Computed values

compound  symmetry  case  theory  volume [Å³ per atom]  measured
GaBN2  Aem2, orthorhombic  -  rev-vdW-DF2  10.9  -
Pb3Ge2Sn  P3m1, trigonal  -  revPBE+SOC  36.8  -
Mg2CdZnS4  P4mm  at 1.5 GPa  PET-OMAD-S (machine-learned potential)  17.4  -
PdNi2Si3  P4mm  -2% uniaxial strain along [100]  MACE-MPA-0 (machine-learned potential)  12.4  -
IrSb3  Im-3  -  DFT-PBEsol  25.0  volume = 24.73 Å³/atom (diffraction)
fcc Tc  -  -  MACE-MPA-0 (machine-learned potential)  14.7  Tc (P63/mmc): volume = 14.30 Å³/atom (diffraction)
Zn2SSe  P-4m2, tetragonal  (100) biaxial strain, ε = +1.5%  PET-MAD-S 1.6 (machine-learned potential)  21.5  -
InAuCu2  F-43m, cubic  under 12 GPa  PBEsol+D3(BJ)  13.8  -